1T-tantalum(IV) selenide, -1% isotropic strain within the (0001) plane by PBE+D3(BJ) → theoretical band-gap energy 0.00 eV [expt.: unstrained TaSe2 (P63/mmc): band gap = 0 eV (a metal, no gap)]
Al1 Cu2 O4 Sc1 in P3̄m1, trigonal by PBE0 → theoretical band-gap energy 4.07 eV